DFT results

At the r²SCAN+U level, Cr1 F1 O1 [P2₁/c] shows a shear modulus G of 78.5 GPa, a Young's modulus of elasticity of 203 GPa, a Poisson's ratio ν of 0.29, a density of 4.63 g/cm^3, a bulk modulus of elasticity of 163 GPa and a universal anisotropic index of 0.58.

According to r2SCAN, La2Ni2In3 [C2/m] has a shear modulus G of 26.7 GPa, a Young's modulus of elasticity of 71.5 GPa, a Poisson's ratio ν of 0.34, a density of 7.78 g/cm^3, a bulk modulus of elasticity of 73.5 GPa and a universal anisotropic index of 0.81.

At the r2SCAN level, Mg3CdS4 [P-43m] shows a shear modulus G of 20.0 GPa, a Young's modulus of elasticity of 54.0 GPa, a Poisson's ratio ν of 0.35, a density of 2.79 g/cm^3, a bulk modulus of elasticity of 59.8 GPa and a universal anisotropic index of 1.3.

At the r2SCAN level, ScZrBi [I4/mmm] shows a shear modulus G of 35.1 GPa, a Young's modulus of elasticity of 91.8 GPa, a Poisson's ratio ν of 0.31, a density of 7.87 g/cm^3, a bulk modulus of elasticity of 79.0 GPa and a universal anisotropic index of 0.61.

According to r2SCAN, Ca1 Ga3 La1 O1 S6 [P2₁] has a shear modulus G of 31.1 GPa, a Young's modulus of elasticity of 79.7 GPa, a Poisson's ratio ν of 0.28, a density of 3.76 g/cm^3, a bulk modulus of elasticity of 60.8 GPa and a universal anisotropic index of 0.12.

At the r2SCAN level, MgTi2CrIr2Al2 [P-4m2] shows a shear modulus G of 98.2 GPa, a Young's modulus of elasticity of 248 GPa, a Poisson's ratio ν of 0.26, a density of 8.72 g/cm^3, a bulk modulus of elasticity of 176 GPa and a universal anisotropic index of 0.78.

At the r2SCAN level, Gd2Ni3Si5 [Ibam] shows a shear modulus G of 84.8 GPa, a Young's modulus of elasticity of 212 GPa, a Poisson's ratio ν of 0.25, a density of 6.96 g/cm^3, a bulk modulus of elasticity of 140 GPa and a universal anisotropic index of 0.20.

At the r²SCAN+rVV10 level, Cu1 Sb1 Te2 [Pnma] shows a shear modulus G of 22.1 GPa, a Young's modulus of elasticity of 56.1 GPa, a Poisson's ratio ν of 0.27, a density of 6.40 g/cm^3, a bulk modulus of elasticity of 41.1 GPa and a universal anisotropic index of 0.18.

According to r2SCAN, the Ni-Pt compound Ni₅Pt₂ [C2/m] has a shear modulus G of 90.0 GPa, a Young's modulus of elasticity of 238 GPa, a Poisson's ratio ν of 0.32, a density of 13.4 g/cm^3, a bulk modulus of elasticity of 224 GPa and a universal anisotropic index of 0.57.

According to r²SCAN+U, magnesium manganese oxide (MgMn₄O₈) [P-1] has a shear modulus G of 62.3 GPa, a Young's modulus of elasticity of 157 GPa, a Poisson's ratio ν of 0.26, a density of 4.28 g/cm^3, a bulk modulus of elasticity of 94.7 GPa and a universal anisotropic index of 1.6.

According to r2SCAN, Mn3Pt [I4/mmm] has a shear modulus G of 71.5 GPa, a Young's modulus of elasticity of 180 GPa, a Poisson's ratio ν of 0.26, a density of 10.2 g/cm^3, a bulk modulus of elasticity of 124 GPa and a universal anisotropic index of 1.1. When Mn3Pt (Pm-3m) is measured, the bulk modulus is 111 GPa.

According to r²SCAN+rVV10, S2 Se2 Y3 [C2/m] has a shear modulus G of 38.1 GPa, a Young's modulus of elasticity of 94.3 GPa, a Poisson's ratio ν of 0.24, a density of 4.61 g/cm^3, a bulk modulus of elasticity of 58.9 GPa and a universal anisotropic index of 0.78.

At the r2SCAN level, the Gd-Pd-Al compound GdPdAl [Pnma] shows a shear modulus G of 33.0 GPa, a Young's modulus of elasticity of 89.2 GPa, a Poisson's ratio ν of 0.35, a density of 7.98 g/cm^3, a bulk modulus of elasticity of 99.2 GPa and a universal anisotropic index of 0.53.

According to r2SCAN, zirconium copper nitride (Zr₄CuN₂) [Cmcm] has a shear modulus G of 104 GPa, a Young's modulus of elasticity of 261 GPa, a Poisson's ratio ν of 0.26, a density of 7.08 g/cm^3, a bulk modulus of elasticity of 180 GPa and a universal anisotropic index of 0.10.

At the r²SCAN+rVV10 level, TaSe2 [Pm] shows a shear modulus G of 29.6 GPa, a Young's modulus of elasticity of 73.5 GPa, a Poisson's ratio ν of 0.24, a density of 8.40 g/cm^3, a bulk modulus of elasticity of 36.0 GPa and a universal anisotropic index of 4.6. Measurements on TaSe2 (phase not stated) find a bulk modulus of 44 GPa. Measurements on TaSe2 (α) find a density of 8.6 g/cm³.

At the r²SCAN+rVV10 level, C₁₂H₈CdI₂N₂ [C2/c] shows a shear modulus G of 4.5 GPa, a Young's modulus of elasticity of 12.2 GPa, a Poisson's ratio ν of 0.35, a density of 2.73 g/cm^3, a bulk modulus of elasticity of 12.6 GPa and a universal anisotropic index of 6.1.

According to r2SCAN, calcite-type ScBO₃ has a shear modulus G of 86.0 GPa, a Young's modulus of elasticity of 222 GPa, a Poisson's ratio ν of 0.29, a density of 3.44 g/cm^3, a bulk modulus of elasticity of 170 GPa and a universal anisotropic index of 0.73. In the lab, it shows a density of 3.45 g/cm³ (calcite type) and a bulk modulus of 166 GPa (synchrotron powder XRD in a diamond anvil cell at room temperature).

According to r2SCAN, the Cs-Pb compound CsPb [I4₁/acd] has a shear modulus G of 6.0 GPa, a Young's modulus of elasticity of 15.2 GPa, a Poisson's ratio ν of 0.26, a density of 5.76 g/cm^3, a bulk modulus of elasticity of 10.7 GPa and a universal anisotropic index of 0.23.

According to r²SCAN+rVV10, C₈H₁₁NO₇ [P-1] has a shear modulus G of 12.1 GPa, a Young's modulus of elasticity of 31.3 GPa, a Poisson's ratio ν of 0.29, a density of 1.75 g/cm^3, a bulk modulus of elasticity of 19.5 GPa and a universal anisotropic index of 7.2.

According to r2SCAN, the Ti-Mo-Ga compound TiMoGa [I4/mmm] has a shear modulus G of 52.4 GPa, a Young's modulus of elasticity of 142 GPa, a Poisson's ratio ν of 0.35, a density of 7.35 g/cm^3, a bulk modulus of elasticity of 163 GPa and a universal anisotropic index of 7.8.

According to r2SCAN, the Sc-Rh-Ir compound Sc₃RhIr₂ [P4/mmm] has a shear modulus G of 73.1 GPa, a Young's modulus of elasticity of 192 GPa, a Poisson's ratio ν of 0.31, a density of 10.4 g/cm^3, a bulk modulus of elasticity of 170 GPa and a universal anisotropic index of 0.03.

According to r2SCAN, the Y-Ni-Zn-Ga compound YNi₄ZnGa₂ [R-3m] has a shear modulus G of 48.3 GPa, a Young's modulus of elasticity of 129 GPa, a Poisson's ratio ν of 0.33, a density of 7.74 g/cm^3, a bulk modulus of elasticity of 124 GPa and a universal anisotropic index of 0.86.

According to r²SCAN+rVV10, copper manganese iron telluride (CuMnFeTe₃) [P2₁/m] has a shear modulus G of 14.8 GPa, a Young's modulus of elasticity of 37.3 GPa, a Poisson's ratio ν of 0.26, a density of 6.40 g/cm^3, a bulk modulus of elasticity of 23.8 GPa and a universal anisotropic index of 1.2.

According to r2SCAN, beryllium aluminum selenide (BeAl₂Se₄) [I-4] has a shear modulus G of 33.3 GPa, a Young's modulus of elasticity of 82.2 GPa, a Poisson's ratio ν of 0.23, a density of 4.01 g/cm^3, a bulk modulus of elasticity of 51.3 GPa and a universal anisotropic index of 0.73.

At the r²SCAN+rVV10 level, C₁₄H₁₁ClF₃N [P-1] shows a shear modulus G of 5.5 GPa, a Young's modulus of elasticity of 14.5 GPa, a Poisson's ratio ν of 0.32, a density of 1.56 g/cm^3, a bulk modulus of elasticity of 11.1 GPa and a universal anisotropic index of 7.5.

According to r2SCAN, MnIr3 [Pm-3m] has a shear modulus G of 163 GPa, a Young's modulus of elasticity of 411 GPa, a Poisson's ratio ν of 0.26, a density of 18.8 g/cm^3, a bulk modulus of elasticity of 287 GPa and a universal anisotropic index of 0.44.

According to r²SCAN+U, barium zinc iron fluoride (BaZnFeF₇) [P2₁/c] has a shear modulus G of 29.6 GPa, a Young's modulus of elasticity of 77.0 GPa, a Poisson's ratio ν of 0.30, a density of 4.93 g/cm^3, a bulk modulus of elasticity of 64.6 GPa and a universal anisotropic index of 0.44.

According to r2SCAN, LaYGa3 [Cmcm] has a shear modulus G of 54.8 GPa, a Young's modulus of elasticity of 131 GPa, a Poisson's ratio ν of 0.20, a density of 6.06 g/cm^3, a bulk modulus of elasticity of 72.1 GPa and a universal anisotropic index of 0.11.

At the r2SCAN level, ordered LaCu₂In₀.₅Ga₁.₅ [P-4m2] shows a shear modulus G of 37.3 GPa, a Young's modulus of elasticity of 98.2 GPa, a Poisson's ratio ν of 0.32, a density of 7.44 g/cm^3, a bulk modulus of elasticity of 89.5 GPa and a universal anisotropic index of 0.32.

According to r2SCAN, PtSc6Se5 [C2/m] has a shear modulus G of 49.6 GPa, a Young's modulus of elasticity of 121 GPa, a Poisson's ratio ν of 0.22, a density of 5.72 g/cm^3, a bulk modulus of elasticity of 70.6 GPa and a universal anisotropic index of 0.29.

At the r2SCAN level, the Sc-Mn-Ru-Al compound ScMnRuAl [F-43m] shows a shear modulus G of 83.3 GPa, a Young's modulus of elasticity of 207 GPa, a Poisson's ratio ν of 0.24, a density of 6.19 g/cm^3, a bulk modulus of elasticity of 135 GPa and a universal anisotropic index of 0.29.

According to r2SCAN, BaAuIn2Al [I4mm] has a shear modulus G of 30.0 GPa, a Young's modulus of elasticity of 76.4 GPa, a Poisson's ratio ν of 0.27, a density of 7.53 g/cm^3, a bulk modulus of elasticity of 56.3 GPa and a universal anisotropic index of 0.37.